Within PBE, HoNiGa [Pnma] is found to have a lattice parameter along the a axis of 6.810 Å, a b of 4.270 Å and a cell length c of 7.328 Å. In experiments on it, a = 6.811, b = 4.275, c = 7.318 Å (diffraction, on the paper's own axes).

Within r2SCAN, Ga3Al2Sb5 [C2] is found to have a lattice parameter along the a axis of 13.76 Å, a b of 6.156 Å, a cell length c of 9.733 Å, a D<sub>calc</sub> of 4.965 g/cc, a ⟨d<sub>NN</sub>⟩ of 2.662 Å and a conventional unit-cell parameter β of 135.0 degrees.

Within PBE+D3(BJ), MoVS<sub>3</sub>Te [P3m1, trigonal] (-1.2% isotropic strain within the (0001) plane) is found to have a lattice parameter along the a axis of 3.201 Å, a cell length c of 12.11 Å, a D<sub>calc</sub> of 5.729 g/cc, a ⟨d<sub>NN</sub>⟩ of 2.422 Å, a smallest first-neighbour distance of tellurium of 2.705 Å and a longest Te bond length in the first coordination shell of 2.705 Å.

2H-copper gallium oxide [P6<sub>3</sub>/mmc, hexagonal] (-0.5% isotropic strain within the (0001) plane) was studied in PBE, where its lattice parameter along the a axis equals 3.007 Å, its cell length c equals 11.59 Å, its D<sub>calc</sub> equals 6.049 g/cc, its ⟨d<sub>NN</sub>⟩ equals 1.909 Å, its smallest first-neighbour distance of copper equals 1.873 Å and its longest Cu bond length in the first coordination shell equals 1.873 Å. Measurements on unstrained CuGaO2 (R-3m) find a density of 6.034 g/cm³ (X-ray).